crystal	space group	case	functional	remark	result	expt.
chalcopyrite zinc silicon diphosphide	I-42d	-	HSE06	-	unit-cell parameter a 5.403 Å; c-axis lattice parameter 10.46 Å; ρ_calc 3.379 g/cc; nearest-neighbor distance averaged over all atoms 2.285 Å; shortest P–neighbor distance in the first coordination shell 2.254 Å; distance from phosphorus to the furthest atom in its first coordination sphere 2.380 Å	a = 5.4, c = 10.441 Å (chalcopyrite, 298 K), density 3.393 g/cm³ (chalcopyrite, single crystal, 298 K, X-ray density)
C₄H₄As₈	P2₁/c	external pressure of 16 GPa	r2SCAN	-	unit-cell parameter a 9.538 Å; b 5.494 Å; c-axis lattice parameter 10.94 Å; ρ_calc 5.298 g/cc; nearest-neighbor distance averaged over all atoms 1.601 Å; shortest H–neighbor distance in the first coordination shell 1.079 Å	-
Al5 Co2 Ni2 Ru1	P4mm	-3% axial strain in the [001] direction	PBEsol	-	unit-cell parameter a 2.937 Å; c-axis lattice parameter 13.60 Å; ρ_calc 6.670 g/cc; nearest-neighbor distance averaged over all atoms 2.471 Å; shortest Ru–neighbor distance in the first coordination shell 2.503 Å; distance from ruthenium to the furthest atom in its first coordination sphere 2.521 Å	-
Ca2 Cu1 Ge2	C2/m	+0.5% axial strain in the [100] direction	r2SCAN	-	unit-cell parameter a 10.62 Å; b 4.347 Å; c-axis lattice parameter 10.55 Å; ρ_calc 4.500 g/cc; nearest-neighbor distance averaged over all atoms 2.732 Å; shortest Ge–neighbor distance in the first coordination shell 2.503 Å	-
C4 O2 Se4	P2₁/c	external pressure of 1.5 GPa	HSE06+D3	-	unit-cell parameter a 3.952 Å; b 11.55 Å; c-axis lattice parameter 7.887 Å; ρ_calc 3.666 g/cc; nearest-neighbor distance averaged over all atoms 1.498 Å; shortest O–neighbor distance in the first coordination shell 1.203 Å	-
Li3 Ni7	C2/m	-	PBEsol	-	unit-cell parameter a 12.32 Å; b 3.534 Å; c-axis lattice parameter 4.881 Å; ρ_calc 6.823 g/cc; nearest-neighbor distance averaged over all atoms 2.393 Å; angle between the a and c axes of the conventional cell 98.59 °	-
Mg1 O5 V2	Cmcm	-2.4% axial strain in the [001] direction	r2SCAN	-	unit-cell parameter a 3.713 Å; b 10.03 Å; c-axis lattice parameter 10.73 Å; ρ_calc 3.426 g/cc; nearest-neighbor distance averaged over all atoms 1.799 Å; shortest O–neighbor distance in the first coordination shell 1.632 Å	Mg1 O5 V2 (Cmcm): a = 3.692 Å (X-ray diffraction, on the paper's own axes)
Co2 Ir1 Ti3	P-3m1	+1% axial strain in the [1-100] direction	PBEsol	-	unit-cell parameter a 4.265 Å; c-axis lattice parameter 10.34 Å; ρ_calc 9.316 g/cc; nearest-neighbor distance averaged over all atoms 2.539 Å; shortest Ir–neighbor distance in the first coordination shell 2.596 Å; distance from iridium to the furthest atom in its first coordination sphere 3.028 Å	-
As1 In3 Se4 Zn1	P1	P1 atomic arrangement with 50% mixed pairs	HSE06	-	unit-cell parameter a 5.889 Å; b 7.178 Å; c-axis lattice parameter 7.211 Å; ρ_calc 5.234 g/cc; nearest-neighbor distance averaged over all atoms 2.541 Å	-
yttrium disilicide	P6/mmm	-	r2SCAN	-	unit-cell parameter a 4.079 Å; c-axis lattice parameter 3.982 Å; ρ_calc 4.198 g/cc; nearest-neighbor distance averaged over all atoms 2.598 Å; shortest Y–neighbor distance in the first coordination shell 3.084 Å; distance from yttrium to the furthest atom in its first coordination sphere 3.084 Å	a = 3.83, c = 4.14 Å (diffraction), density 4.265 g/cm³ (hexagonal, X-ray)
Al4 Co2 Fe1	I4/mmm	-	r2SCAN	doubtful	unit-cell parameter a 5.638 Å; c-axis lattice parameter 5.727 Å; ρ_calc 5.138 g/cc; nearest-neighbor distance averaged over all atoms 2.454 Å	-
Y2ZrIr3	P4/mmm	+1% biaxial strain in the (001) plane	r2SCAN	-	unit-cell parameter a 3.315 Å; c-axis lattice parameter 10.66 Å; ρ_calc 11.98 g/cc; nearest-neighbor distance averaged over all atoms 2.883 Å; shortest Zr–neighbor distance in the first coordination shell 2.817 Å; distance from zirconium to the furthest atom in its first coordination sphere 2.817 Å	-
Bi1 C3 Ti4	R-3m	-	r2SCAN	-	unit-cell parameter a 3.179 Å; c-axis lattice parameter 35.94 Å; ρ_calc 6.915 g/cc; nearest-neighbor distance averaged over all atoms 2.239 Å	-
Cs2 F6 Fe1 Rb1	I4/m	ISPIN = 1	PBEsol	-	unit-cell parameter a 6.367 Å; c-axis lattice parameter 9.003 Å; ρ_calc 4.742 g/cc; nearest-neighbor distance averaged over all atoms 2.209 Å	-
Fe3 In1 Sn2	P6/mmm	-	PBEsol	-	unit-cell parameter a 5.239 Å; c-axis lattice parameter 4.346 Å; ρ_calc 8.355 g/cc; nearest-neighbor distance averaged over all atoms 2.629 Å; shortest In–neighbor distance in the first coordination shell 2.619 Å; distance from indium to the furthest atom in its first coordination sphere 2.619 Å	-
orthorhombic barium indium oxide	-	+0.5% equibiaxial strain in (001)	r2SCAN	-	unit-cell parameter a 16.79 Å; b 6.177 Å; c-axis lattice parameter 5.964 Å; ρ_calc 6.274 g/cc; nearest-neighbor distance averaged over all atoms 2.222 Å; shortest O–neighbor distance in the first coordination shell 2.051 Å	Ba2In2O5 (Ima2): a = 16.754, b = 6.105, c = 5.973 Å (diffraction, on the paper's own axes)
Cu2GeSe3	Cc	-	r2SCAN	-	unit-cell parameter a 6.786 Å; b 11.82 Å; c-axis lattice parameter 6.828 Å; ρ_calc 5.606 g/cc; nearest-neighbor distance averaged over all atoms 2.385 Å; angle between the a and c axes of the conventional cell 109.2 °	a = 6.77, b = 11.862, c = 6.771 Å (single crystal, 293 K, single-crystal X-ray diffraction, on the paper's own axes); Cu2GeSe3 (tetragonal): density 5.57 g/cm³ (directly measured)
C5FeO5	C2/c	-	HSE06+D3	-	unit-cell parameter a 11.73 Å; b 6.743 Å; c-axis lattice parameter 9.303 Å; ρ_calc 1.860 g/cc; nearest-neighbor distance averaged over all atoms 1.202 Å; angle between the a and c axes of the conventional cell 108.1 °	a = 11.71, b = 6.8, c = 9.28 Å (X-ray diffraction, on the paper's own axes)
Ga2 Ge1 N1	P6₃/mmc	-	r2SCAN	-	unit-cell parameter a 3.166 Å; c-axis lattice parameter 12.78 Å; ρ_calc 6.767 g/cc; nearest-neighbor distance averaged over all atoms 2.317 Å; shortest N–neighbor distance in the first coordination shell 2.188 Å; distance from nitrogen to the furthest atom in its first coordination sphere 2.188 Å	-
Ga2Al3P5	Cm	-1.5% uniaxial strain along [100]	r2SCAN	-	unit-cell parameter a 12.62 Å; b 3.873 Å; c-axis lattice parameter 9.450 Å; ρ_calc 3.084 g/cc; nearest-neighbor distance averaged over all atoms 2.348 Å; shortest Al–neighbor distance in the first coordination shell 2.347 Å	-
Cu2 Mg1 S1 Se3 Si1	Cm	+0.8% equibiaxial strain in (001)	HSE06	-	unit-cell parameter a 8.005 Å; b 8.034 Å; c-axis lattice parameter 6.644 Å; ρ_calc 4.336 g/cc; nearest-neighbor distance averaged over all atoms 2.287 Å; shortest Cu–neighbor distance in the first coordination shell 2.310 Å	-
Mn1 S6 V2	C2/m	-	rev-vdW-DF2	-	unit-cell parameter a 14.87 Å; b 3.148 Å; c-axis lattice parameter 6.936 Å; ρ_calc 3.832 g/cc; nearest-neighbor distance averaged over all atoms 2.280 Å; angle between the a and c axes of the conventional cell 111.3 °	-
Ag2 Co1 Cu2	I4/mmm	-	PBEsol	-	unit-cell parameter a 2.725 Å; c-axis lattice parameter 17.91 Å; ρ_calc 10.03 g/cc; nearest-neighbor distance averaged over all atoms 2.548 Å; shortest Cu–neighbor distance in the first coordination shell 2.453 Å; distance from copper to the furthest atom in its first coordination sphere 3.034 Å	-
Cu1 Gd1 S1 Te1	R-3m	+0.5% axial strain in the [0001] direction	PBEsol	-	unit-cell parameter a 4.371 Å; c-axis lattice parameter 33.51 Å; ρ_calc 6.836 g/cc; nearest-neighbor distance averaged over all atoms 2.645 Å; shortest S–neighbor distance in the first coordination shell 2.658 Å; distance from sulfur to the furthest atom in its first coordination sphere 2.827 Å	-
LaCoZn3	Pm-3m	at 15 GPa	r2SCAN	-	unit-cell parameter a 4.387 Å; ρ_calc 7.747 g/cc; nearest-neighbor distance averaged over all atoms 2.375 Å; shortest Zn–neighbor distance in the first coordination shell 2.194 Å; distance from zinc to the furthest atom in its first coordination sphere 2.194 Å; relative volume variation -12.58 %	-
Mg2AuInS4	I-42m	-	HSE06	-	unit-cell parameter a 5.767 Å; c-axis lattice parameter 11.23 Å; ρ_calc 4.346 g/cc; nearest-neighbor distance averaged over all atoms 2.463 Å; shortest In–neighbor distance in the first coordination shell 2.467 Å; distance from indium to the furthest atom in its first coordination sphere 2.467 Å	-
Co2 Cu1	I4/mcm	-	PBEsol	-	unit-cell parameter a 5.512 Å; c-axis lattice parameter 4.476 Å; ρ_calc 8.861 g/cc; nearest-neighbor distance averaged over all atoms 2.221 Å	-
Al1 C2 Ti1 W2	P6₃/mmc	+1.5% equibiaxial strain in (0001)	r2SCAN	-	unit-cell parameter a 3.027 Å; c-axis lattice parameter 18.65 Å; ρ_calc 10.47 g/cc; nearest-neighbor distance averaged over all atoms 2.245 Å; shortest Ti–neighbor distance in the first coordination shell 2.166 Å; distance from titanium to the furthest atom in its first coordination sphere 2.166 Å	-
Fe1 Ni4 Pd4	I4/mmm	-3% equibiaxial strain in (110)	r2SCAN	-	unit-cell parameter a 8.014 Å; c-axis lattice parameter 3.524 Å; ρ_calc 10.54 g/cc; nearest-neighbor distance averaged over all atoms 2.496 Å; shortest Ni–neighbor distance in the first coordination shell 2.436 Å; distance from nickel to the furthest atom in its first coordination sphere 2.771 Å	-
C2 N2 Ta1 W3	Cm	-	r2SCAN	-	unit-cell parameter a 7.598 Å; b 2.918 Å; c-axis lattice parameter 7.616 Å; ρ_calc 15.53 g/cc; nearest-neighbor distance averaged over all atoms 2.191 Å; angle between the a and c axes of the conventional cell 96.71 °	-
Al8 Cu3 Ti1	C222	external pressure of 12 GPa	r2SCAN	-	unit-cell parameter a 4.836 Å; b 8.636 Å; c-axis lattice parameter 8.056 Å; ρ_calc 4.485 g/cc; nearest-neighbor distance averaged over all atoms 2.469 Å	-
C₁₆H₃₀Si₂	P-1	-	r2SCAN+D3(BJ)	doubtful: two programs disagree under rVV10	unit-cell parameter a 6.209 Å; c-axis lattice parameter 8.815 Å	a = 6.363, b = 8.963, c = 9.157 Å (single crystal, 178 K, single-crystal X-ray diffraction, on the paper's own axes)